hydroxylated α-Al2O3(0001) surface with 15.3 bridging OH groups per nm², band of the rock of SiH3 bonded to O (the lower in wavenumber of 2 such; one mode per cell) at the reacting site after the step O-H* + SiH3(NSi2H6) → O-SiH3* + disilazane, 1.4 nm² cell
functional: r2SCAN+rVV10
remark: not checked against measurements; the product may have lower forms
per-cell infrared absorption intensity for light polarized normal to the surface: 0.0 km/mol

wurtzite GaN with Y on 33.3% of the cation sites, (0001) film at -2% biaxial strain, one quasi-random Ga32Y16N48 cell, single domain
functional: DFT (LDA)
remark: the same calculation in r2SCAN+rVV10 missed its lab check
piezoelectric charge constant d33,f of a clamped film, perpendicular to the film plane: 5.58 pm/V

F_O defect in amorphous InGaZnO4, at an O site originally bonded to Ga at 1.83 Å, In at 2.11 Å, In at 2.18 Å, In at 2.27 Å, Fermi level at the conduction band minimum, against ½F2 and ½O2
functional: HSE06 (relaxed in HSE06)
remark: a learned potential made the glass; not checked against measurements; one site in one model; includes a lasting rearrangement of the glass
E^f (q = -1): 1.00 eV

gaseous Co(O2CH)2⁻, rearranged, anion of: bis(formato)cobalt
functional: ωB97M-V//ωB97X-D3(BJ)
ground-state 2S + 1 value: 3

amorphous TiO2 with 4.1 OH per 100 Å² of surface, reaction [C5H7O2]* + HfCl4 → Cl* + [C5H7O2]HfCl3* at a full inhibitor layer of acetylacetone (enol) (bound by Hacac + OH* → C5H7O2* + H2O; 2.0 per nm²), 1.46 nm² cell
functional: HSE06-D3(BJ)//r2SCAN+rVV10
remark: not checked against measurements; a higher saddle may lie on the way; one patch of a glass that a learned potential made
apparent barrier (transition state vs. separated reactants): -0.89 eV
activation energy from the adsorbed state: 1.28 eV

Ge at the Σ5 (210)[001] symmetric tilt grain boundary in fcc Cu, one solute atom per 0.86 nm²
functional: DFT (r2SCAN)
remark: only its sign was checked against measurements
solute-induced change in the work of separation per solute atom in the Rice-Wang model, lowest-energy site on either fracture surface (negative = embrittling): -0.57 eV
change in work of separation per area, solute in the most favourable surface site on either side of the fracture: -0.11 J/m²

bare TiN(100) surface, reaction HexSH → SH* + C6H13* (HexSH = hexanethiol), 1.16 nm² cell
functional: rev-vdW-DF2//r2SCAN+rVV10
remark: not checked against measurements
reaction energy from the separated reactants to the adsorbed products: -1.52 eV

glassy ZrF4, reaction Zr* + 4 F* + 2 Sn(acac)2(g) → Zr vacancy + ZrF2(acac)2(g) + 2 SnF(acac)(g) at a top Zr atom (originally bonded to 6 F), 1.39 nm² cell
functional: r2SCAN+rVV10
remark: this method missed its lab check on which materials etch; one site of one small amorphous model
overall ΔE per removed atom: 2.08 eV

gas-phase dissociative attachment (e + Rh(NH3) → NH3 + Rh⁻)
functional: ωB97M-V//ωB97X-D3(BJ)
remark: not checked against measurements; an atom's spin-orbit lowering may be too small
thermodynamic threshold (T = 0 K): 0.04 eV

the reaction MoOCl4* + Si* → MoOCl3* + SiCl* on Mo(110)
functional: r2SCAN+rVV10//rev-vdW-DF2
remark: this method puts whole depositions too far uphill
reaction energy with each species adsorbed separately: -0.20 eV

tetragonal lead titanate (P4mm), Co_Ti center
functional: r2SCAN with HSE06 band edges
remark: a further charge may be stable; this method missed its lab check
max. stable charge state q: 0.00 e
lower end of the stable charge-state range: -2 e

gas-phase reaction CoI2 + SiH4 → CoHI + SiH3I
functional: ωB97M(2)//PBE0-D3(BJ)
remark: not checked against measurements; the saddle lies below the separated products; spin-orbit coupling is treated only roughly; oxidative addition wasn't searched
Δ‡H (one step, 298 K, from separated reactants): 85.5 kJ/mol

interstitial Mg in amorphous Zr2Al2O7, charge +2, Fermi level at mid-gap, mean over cells' lowest sites
functional: DFT (r2SCAN)
remark: not checked against measurements; a learned potential made the glass
dissolution energy relative to bulk Mg: -2.84 eV
solution energy relative to a free magnesium atom: -4.55 eV

amorphous multicomponent oxide with In, Ga and Zn cations in a mole ratio of 1:1:4, Zn atom (bonded to 4 O; 3.78 Å from the defect) at an O vacancy (charge +2; the missing O was bonded to 1 Ga and 3 Zn; nearest metals Zn at 2.2 Å, Zn at 2.4 Å, Ga at 2.4 Å, Zn at 2.6 Å and Ga at 3.1 Å)
functional: DFT (r2SCAN)
remark: such values missed their lab check; a learned potential made the glass
⁶⁷Zn NMR quadrupolar coupling parameter C_Q: -5.8 MHz
asymmetry parameter η of the electric field gradient tensor: 0.86

amorphous Ga-Zn oxide (Ga:Zn = 5:1), Ga atom (with a share of the trapped electrons; neighbours O at 1.83, 1.93 and 1.94 Å; nearest metal Ga at 2.58 Å; 1.51 Å from the defect) at an O vacancy (charge 0; the missing O was bonded to 3 Ga; nearest metals Ga at 1.4 Å, Ga at 1.5 Å, Ga at 2.1 Å, Ga at 3.2 Å and Ga at 3.3 Å)
functional: HSE06 ΔSCF on r2SCAN geometries
remark: not checked against measurements; a learned potential made the glass
Ga 2p core-level binding energy shift relative to the Ga average in the defect-free film: -0.52 eV

α-molybdenum disilicide (I4/mmm)
functional: r2SCAN+rVV10//rev-vdW-DF2
E_f: -0.5 eV atom⁻¹
experimental value: formation enthalpy = -132 kJ/mol, or -0.455 eV/atom (298 K, Knudsen effusion)

(111)-oriented Si slab with one Si-H bond per top atom, to which 0.9 HF per nm² is then added, recoil ejection of F from the surface, kick along the outward normal to the F atom, which has 1 F-Si bond to the surface and is outermost, 1.15 nm² cell at 0 K, one trajectory after a recoil of 6.616 eV
functional: r2SCAN molecular dynamics
maximum restoring force on the F atom: 3.88 eV/Å
upward displacement of the F atom at maximum force: 0.45 angstrom
angle between the flight direction and the surface normal as the F comes clear: 0 °
kinetic energy of the outgoing fluorine atom transverse to the surface normal as it comes free: 0.00 eV
slab kinetic energy at the moment of F escape: 0.21 eV
displacement of the most displaced slab atom as the fluorine atom clears the surface: 0.52 angstrom

amorphous multicomponent oxide with In, Ga and Zn cations in a mole ratio of 4:2:3, In atom (bonded to 4 O; to 5 O without the defect; 2.57 Å from the defect) at an O vacancy holding two H (charge +2; as one H on metal and a hydroxyl; the missing O was bonded to 4 In; nearest metals In at 2.1 Å, In at 2.3 Å, In at 2.6 Å, In at 2.6 Å and In at 3.3 Å)
functional: DFT (r2SCAN)
remark: such values missed their lab check, which had only other elements; a learned potential made the glass
¹¹⁵In quadrupolar coupling constant C_Q: 174 MHz
asymmetry parameter η of the electric field gradient tensor: 0.51

niobium phosphide Nb7P4 (C2/m), r2SCAN structure, axes b < c < a
functional: LAK
product of bulk resistivity and electron mean free path ρ_0λ (constant λ, conductivity averaged over directions): 21.3 ×10⁻¹⁶ Ω m²

non-crystalline In-Ga oxide of metal composition In:Ga = 2:1, Ga atom (bonded to 5 O; to 4 O without the defect; 3.54 Å from the defect) at an O vacancy holding one H (charge -1; as H on metal; the missing O was bonded to 3 In and 1 Ga; nearest metals In at 1.7 Å, Ga at 2.2 Å, In at 2.2 Å, Ga at 2.5 Å and Ga at 3.5 Å)
functional: LAK on r2SCAN geometries
remark: such values missed their lab check; a learned potential made the glass; metals trap two of the electrons, and in HSE06 such forms are almost never as stable as charge +1
⁷¹Ga quadrupolar coupling constant C_Q: -17.6 MHz

gas-phase reaction Co(MeCp)(C2H4)2 + H2 → CoH(C2H4)2 + MeCpH
functional: r2SCAN-D4//PBE0-D3(BJ)
remark: not checked against measurements; a ground state's spin is unsure
enthalpy of reaction at 298 K: 184.7 kJ/mol

aqueous [Cu(C2H8N2)(OH)], distorted T-shaped, singlet, ligand bound by 2 amine N; ligand, in any protonation state: ethylenediamine
functional: B3LYP-D4/C-PCM with no outer waters
maximum harmonic frequency ω_max: 3813 cm^-1

neutral Si atom interacting with a neutral La atom in vacuum, lowest electronic state found, head-on collision, by centre-of-mass energy
functional: scalar-relativistic CCSD(T)
remark: not checked against measurements
r_min at 100 eV: 1.114 angstrom
r_min at 300 eV: 0.814 angstrom

gaseous RuBr4, name: ruthenium tetrabromide
functional: CCSD(T)//ωB97X-D3(BJ)
remark: not checked against measurements; spin-contaminated
VEA: 2.96 eV